Calculated properties

| Compound | Symmetry | Case | Method | Remark | Result | measured |
|---|---|---|---|---|---|---|
| NaLi2BiI6 | R3, no. 146 | +3% isotropic strain within the (0001) plane | r²SCAN | - | volume per atom 37.4 A^3/atom | - |
| BaSrGa2Si2 | P4mm, no. 99 | - | r²SCAN+SOC | - | density of states N(E) averaged over approximately E_F ± 0.2 eV 0.344 states/eV per atom | - |
| PbSi4C5 | I-4, no. 82 | - | GFN1-xTB (tight binding) | - | harmonic mean of the directional hole effective masses 0.948 m0 | - |
| Ti3C2P | P63/mmc, no. 194 | - | N12 | - | E_f -1.00 eV atom⁻¹ | - |
| NiAu2Sn2 | P-6m2, no. 187 | - | PBEsol+SOC | - | density of states N(E) averaged over approximately E_F ± 0.2 eV 0.382 states/eV per atom | - |
| CuAu-ordered CuAlSe2 | - | +1.6% axial strain in the [110] direction | HSE06+D3 | - | a-axis lattice constant 3.898 Å; c 5.701 Å; density ρ 4.764 g/cm³; average distance from each atom to its closest neighbor 2.460 Å; shortest Cu–neighbor distance in the first coordination shell 2.460 Å; first-shell Cu bond distance (max.) 2.792 Å | unstrained CuAlSe2 (chalcopyrite, I-42d): density 4.7 g/cm³ |
| ZnCd2STe2 | P3m1, no. 156 | - | HSE06 | - | volume per atom 30.0 A^3/atom | - |
| KNaCa2F2Br4 | Amm2 | - | GGA-PBEsol | without LO-TO splitting | maximum zone-center phonon frequency (no LO-TO splitting) 430 cm-1 | - |
| CaRu2P2 | I4/mmm, no. 139 | - | r²SCAN | - | density ρ 6.256 g/cm³; average distance from each atom to its closest neighbor 2.488 Å; a-axis lattice constant 4.046 Å; c 9.866 Å; mean Ru-site bond distance (CN = 4) 2.321 Å | a = 4.044 Å (122-type tetragonal, powder XRD) |
| ZrAgAl | P-6m2, no. 187 | - | r²SCAN-L | - | density of states N(E) averaged over approximately E_F ± 0.2 eV 0.652 states/eV per atom; Fermi-surface average of v_F 3.646 10⁵ m/s | - |
| PdPtSi2 | Pmn21, no. 31 | - | GGA-PBEsol | without LO-TO splitting | maximum zone-center phonon frequency (no LO-TO splitting) 403 cm-1 | - |
| Cs3ClBr2 | P-3m1 | - | PBEsol+SOC | - | E_f -1.94 eV atom⁻¹ | - |